Calculated properties

* Cu2CdHfSe4 [Ama2]: SevenNet-0 (machine-learned potential) energy of formation -0.6 eV/atom
* CuP2VS6 [P2/c]: BEEF-vdW (remark: not the ground state; doubtful: it includes the strain energy of another functional's geometry) energy of formation -0.4 eV/atom
* La6As2SbBi3 [C2/m], under biaxial strain of -2% in the (010) plane: r²SCAN longest distance from Bi to its first shell of neighbours 3.317 Å, strain normal to the (010) plane 1.487 %
* Ta6FeSb2 [P-62m]: r²SCAN bulk modulus 195 GPa
* K2H4FeS2O10 [P-1]: HSE06 net moment 0.2 μB/atom
* Mg2AgO6I [R3], R3 order with 62% unlike pairs: PBEsol volume 12 Å³/atom
* Ba2MgN6Ge6O6 [R-3]: PBEsol hole mass (harmonic mean over directions) 2.035 m_e
* SnGeO3 [P21/m]: HSE06+BSE binding energy of the lowest direct exciton 0.613 eV, energy of the lowest bright exciton 2.283 eV
* rock-salt HgS [Fm-3m]: rev-vdW-DF2 energy of formation -0.1 eV/atom; vs measured: HgS (phase not stated): formation enthalpy = -58.2 kJ/mol (298 K)
* cubic CeO2: HSE06 calculated smallest direct gap 3.775 eV; vs measured: smallest direct gap = 3.27 eV (cubic fluorite, powder, UV-vis absorption)
* TaSiP [P4/nmm]: PBEsol (remark: without LO-TO splitting) top optical phonon 474 cm-1
* MgWN2 [P63/mmc], biaxially strained by +2% in the (0001) plane, cell otherwise fixed: MN12-L mean electron mass 0.45 m_e
* MgLa2NiIn [P4/mmm]: PBEsol volume 27 Å³/atom
* Ag5Si [Amm2], +1% uniaxial deformation along [100]: PET-MAD-S 1.6 (machine-learned potential) energy relative to the unstrained cell 0.610 meV/atom, uniaxial stress, positive in tension 1.128 GPa
* C16H22Se8 [P-1]: r2SCAN+D3(BJ) calculated smallest direct gap 0.684 eV
* GaS [R-3m], under biaxial strain of +2% in the (10-10) plane: r2SCAN+D3(BJ) volume 22 Å³/atom; vs measured: unstrained GaS (P63/mmc): volume = 21.57 Å³/atom (diffraction)
* Ni2Cu7 [P-31m]: PBEsol (remark: without LO-TO splitting) top optical phonon 255 cm-1
* BaVS3 [Pm-3m], under 4 GPa pressure: r²SCAN density of states within about 0.2 eV of the Fermi level 0.600 states/eV per atom, spin polarisation near the Fermi level 77.64 %
* LaInHgS3 [Cmcm], -0.5% uniaxial strain along [100]: r²SCAN hole mass (harmonic mean over directions) 0.496 m_e, energy relative to the unstrained cell 0.076 meV/atom, uniaxial stress, positive in tension -0.153 GPa
* Cu5Ge [R32], +1.5% uniaxial deformation along [11-20]: r²SCAN lattice constant a 4.446 Å, lattice constant c 12.54 Å, density 8.958 g/cm³, mean distance to the nearest neighbour 2.550 Å, shortest distance from Cu to its first shell of neighbours 2.546 Å, longest distance from Cu to its first shell of neighbours 2.602 Å
* MgCu3S3Te [P3m1]: PET-OMat-S (machine-learned potential) energy of formation -0.4 eV/atom
* MnFe2SiGe [P2/m]: HSEsol density of states within about 0.4 eV of the Fermi level 0.356 states/eV per atom, spin polarisation near the Fermi level -27.58 %, largest spin moment on one atom 3.912 μB
* cubic K2TeCl6: LDA volume 26 Å³/atom; vs measured: volume = 28.96 Å³/atom (diffraction)
* IrPt12Ga3 [P4/mmm]: BEEF-vdW density of states within about 0.4 eV of the Fermi level 0.859 states/eV per atom
* Ta3Ru3Cu4 [P3m1]: MACE-MPA-0 (machine-learned potential) shear modulus (Hill average) 51.37 GPa, Young's modulus (Hill average) 139.9 GPa, elastic constant C11 274.1 GPa, elastic constant C12 187.2 GPa, elastic constant C13 87.90 GPa, elastic constant C33 265.1 GPa
* Cs2Sn2O5 [C2/m]: r²SCAN calculated smallest direct gap 2.088 eV
* MgPb3S2SeTe [I4mm]: SCAN+rVV10 (remark: doubtful: it includes the strain energy of another functional's geometry) energy of formation -0.7 eV/atom
* CdHgZn2Se4 [Pm]: SevenNet-l3i5+D3(BJ) (machine-learned potential) shear modulus (Hill average) 15.26 GPa, Young's modulus (Hill average) 41.86 GPa, Poisson's ratio (Hill average) 0.372, longitudinal speed of sound in a polycrystal 3.495 km/s, transverse speed of sound in a polycrystal 1.578 km/s, elastic Debye temperature 179.4 K
* CaSn2S3 [P-3m1]: WC bulk modulus 62 GPa
* MoMnNi2 [I4/mmm]: MACE-MPA-0 (machine-learned potential) lowest optical phonon at the zone centre (negative if imaginary) 142.8 cm⁻¹
* Zr2MnS4 [Fd-3m], ferromagnetic order: PBEsol lattice constant a 10.40 Å, density 4.321 g/cm³, mean distance to the nearest neighbour 2.373 Å
* Y2Zr2Rh3 [R-3m]: MACE-MPA-0 (machine-learned potential) lowest optical phonon at the zone centre (negative if imaginary) 87.50 cm⁻¹